First-principles data

When ZrO2 (P21/c) is measured, the smallest direct gap is 5.3 eV (monoclinic, electron energy loss spectroscopy). At the PBE0 level, baddeleyite (zirconium dioxide) shows a calculated smallest direct gap of 6.024 eV.

At the DFT-HSE06 level, ordered Si0.5Ge0.3Sn0.2 (R3m) (P = 1 GPa) (remark: doubtful) shows a calculated smallest direct gap of 0.261 eV.

According to DFT-HSE06, tetragonal silicon disulfide (uniaxial strain ε = -4.5% along [001]) has a calculated smallest direct gap of 4.330 eV.

According to HLE16, ordered Si0.5Ge0.5 (P3m1) (P = 3 GPa) has a calculated smallest direct gap of 1.239 eV.

At the DFT-HSE06 level, LaNiBi (F-43m) (+1.2% shear strain between [001] and [110]) shows a calculated smallest direct gap of 1.351 eV, an energy relative to the unstrained cell of 0.341 meV/atom and a shear stress of 0.367 GPa.

According to DFT-HSE06, Na2TlPO4 (I-42m) has a calculated smallest direct gap of 4.775 eV.

At the DFT-r2SCAN level, GaAlBSb3 (C2221) shows a calculated smallest direct gap of 0.768 eV.

According to DFT-r2SCAN, BeMg3Te4 (Cm) has a calculated smallest direct gap of 2.872 eV.

According to TASK, ordered Ge0.125Si0.875 (P3m1) ((10-10) biaxial strain, ε = -1.5%) has a calculated smallest direct gap of 1.419 eV.

According to r2SCAN0, SnGeBi2Te5 (R3m) (uniaxial strain ε = +2.4% along [1-100]) has a calculated smallest direct gap of 0.858 eV.

Measurements on unstrained KTaO3 (Pm-3m) find a smallest direct gap of 4.15 eV (295 K, spectroscopic ellipsometry). At the vdW-DF-C09 level, KTO (KTaO3) (Pm-3m) (uniaxial strain ε = -1.2% along [001]) shows a calculated smallest direct gap of 2.706 eV.

At the AM05 level, SnGeSTe (R3m) ((0001) biaxial strain, ε = +0.8%) shows a calculated smallest direct gap of 0.191 eV.